Calculated properties

* YAs2P3 in P21/m: r2SCAN density ρ 4.23 g/cm3, E_compound − E_competing phases 35 meV atom⁻¹, atomisation energy per atom 3.94 eV atom⁻¹
* uranium monosilicide (USi) in Pnma: r2SCAN density ρ 10.02 g/cm3, atomisation energy per atom 5.43 eV atom⁻¹, electronic density of states at the Fermi level N(EF) 1.12 per eV per atom [measured: USi (ζ, orthorhombic, Pnma): density 10.4 g/cm³]
* HfMn3Rh3Pd in R-3m: r2SCAN density ρ 10.44 g/cm3, E_compound − E_competing phases 35 meV atom⁻¹, atomisation energy per atom 5.19 eV atom⁻¹, electronic density of states at the Fermi level N(EF) 0.21 per eV per atom
* Os3Sb2As4 in P21: r2SCAN E_form -0.17 eV atom⁻¹
* Li2Ba2ZnAs4 in Ibam: r²SCAN+rVV10 E_form -0.93 eV atom⁻¹
* beta-titanium(III) chloride: r²SCAN+U+rVV10 energy of the lowest non-ferromagnetic order relative to the ferromagnetic state -233.4 meV per magnetic atom
* HgSiO2 in Fd-3m: HSE06 calculated E_gap 1.60 eV
* Pb2MnNbO6 in Cm: r²SCAN+U+rVV10 cell volume per atom 12.9 A^3/atom
* LiBeP in P4/nmm: PBE cell volume per atom 13.0 A^3/atom [measured: volume 13.15 Å³/atom (diffraction)]
* In3GaBr4 in Pm: r²SCAN+rVV10 calculated E_gap 0.87 eV
* Na3Cr4O12 in R3: r2SCAN density ρ 2.69 g/cm3, E_compound − E_competing phases 32 meV atom⁻¹, atomisation energy per atom 4.70 eV atom⁻¹
* Ca7As3 in P63mc: r2SCAN density ρ 2.82 g/cm3, atomisation energy per atom 3.34 eV atom⁻¹
* KPd2As2 in I4/mmm: r2SCAN density ρ 5.93 g/cm3, E_compound − E_competing phases 48 meV atom⁻¹, atomisation energy per atom 3.44 eV atom⁻¹, electronic density of states at the Fermi level N(EF) 0.49 per eV per atom
* Mg2TaN3 in Cc: PBE E_form -1.07 eV atom⁻¹
* LiNbO3-type FeScO3: r²SCAN+U cell volume per atom 10.9 A^3/atom
* Ca4MnSe5 in R-3m: r²SCAN+rVV10 magnetic moment per atom 0.00 Bohr magnetons per atom